{"compound": "tetragonal Mg2GeO4", "space_group": "I-42d", "system": "biaxially strained by +3% in the (001) plane", "method": "DFT (r2SCAN)", "mean atomic volume [Å³ per atom]": 12.4, "lab value": "unstrained Mg2GeO4 (Fd-3m): volume 10.01 Å³/atom (diffraction)"}
{"compound": "monoclinic AuSi4P2", "space_group": "C2/m", "method": "hybrid DFT (HSE06)", "mean atomic volume [Å³ per atom]": 17.7}
{"compound": "orthorhombic W3MoS8", "space_group": "Imm2", "system": "pressure: 8 GPa", "method": "DFT (LDA)", "mean atomic volume [Å³ per atom]": 15.5}
{"compound": "monoclinic V2SnO6", "space_group": "C2/c", "method": "MACE-MPA-0 (machine-learned potential)", "mean atomic volume [Å³ per atom]": 11.9}
{"compound": "monoclinic FeAuBi4", "space_group": "P2/m", "method": "BEEF-vdW", "mean atomic volume [Å³ per atom]": 27.9}
{"compound": "orthorhombic Ti2BiSb3", "space_group": "Fmm2", "method": "MACE-MPA-0 (machine-learned potential)", "mean atomic volume [Å³ per atom]": 22.2}
{"compound": "In4Al3As4P3", "space_group": "R3m", "method": "MACE-MPA-0 (machine-learned potential)", "mean atomic volume [Å³ per atom]": 25.5}
{"compound": "monoclinic Mn3Ag11", "space_group": "C2/m", "method": "DFT (PBEsol)", "mean atomic volume [Å³ per atom]": 16.1}
{"compound": "rhombohedral PbGe3Te4", "space_group": "R3m", "system": "pressure: 2 GPa", "method": "DFT (PBEsol)", "mean atomic volume [Å³ per atom]": 27.4}
{"compound": "monoclinic ScCr5", "space_group": "C2/m", "method": "DFT (PBEsol)", "mean atomic volume [Å³ per atom]": 12.4}
{"compound": "rhombohedral AlGa4NP4", "space_group": "R3m", "system": "biaxially strained by -4.5% in the (0001) plane", "method": "rMS-RPBEl", "mean atomic volume [Å³ per atom]": 17.3}
{"compound": "tetragonal Ir8Ag", "space_group": "I4/mmm", "method": "GFN1-xTB (tight binding)", "mean atomic volume [Å³ per atom]": 15.8}
{"compound": "orthorhombic SrMg2Cu", "space_group": "Cmcm", "method": "PET-OMat-S (machine-learned potential)", "mean atomic volume [Å³ per atom]": 25.4}
{"compound": "triclinic CF5NS2", "space_group": "P-1", "system": "pressure: 3 GPa", "method": "rev-vdW-DF2", "mean atomic volume [Å³ per atom]": 12.7, "lab value": "CF5NS2 (P-1) at ambient pressure: volume 15.72 Å³/atom (diffraction)"}
{"compound": "monoclinic ZnCdSe4", "space_group": "P21/c", "method": "DFT (PBEsol)", "mean atomic volume [Å³ per atom]": 22.1}
{"compound": "trigonal MgRhF6", "space_group": "P-3", "method": "SevenNet-0 (machine-learned potential)", "mean atomic volume [Å³ per atom]": 13.8}
{"compound": "orthorhombic Co3GeSi", "space_group": "Cmcm", "system": "biaxially strained by -2.4% in the (001) plane", "method": "PET-OMat-S (machine-learned potential)", "mean atomic volume [Å³ per atom]": 11.7}
{"compound": "triclinic C14H14N4O6", "space_group": "P-1", "system": "+1.2% axial strain in the [010] direction", "method": "PET-OMat-S+D3(BJ) (machine-learned potential)", "mean atomic volume [Å³ per atom]": 8.9, "lab value": "unstrained C14H14N4O6 (P-1): volume 9.58 Å³/atom (150 K, diffraction)"}
{"compound": "MnGa4", "space_group": "Im-3m", "method": "rVV10", "remark": "not the ground state", "mean atomic volume [Å³ per atom]": 17.9}
{"compound": "Cu2PtNiAl4", "space_group": "Fmm2", "method": "DFT (PBEsol)", "mean atomic volume [Å³ per atom]": 12.9}
{"compound": "orthorhombic Hf5Ga6", "space_group": "Cmmm", "method": "DFT (r2SCAN)", "mean atomic volume [Å³ per atom]": 18.1}
{"compound": "TiV5", "space_group": "Cmmm", "method": "HSE12s", "remark": "doubtful: it relaxed to a cell whose proportions differ from the given one's by over 8%", "mean atomic volume [Å³ per atom]": 13.7}
{"compound": "tetragonal Cd5Al2", "space_group": "I4/mmm", "system": "pressure: 2.5 GPa", "method": "DFT (LDA)", "mean atomic volume [Å³ per atom]": 19.0}
{"compound": "trigonal CaBi2O6", "space_group": "P-31m", "method": "DFT (r2SCAN)", "mean atomic volume [Å³ per atom]": 14.8}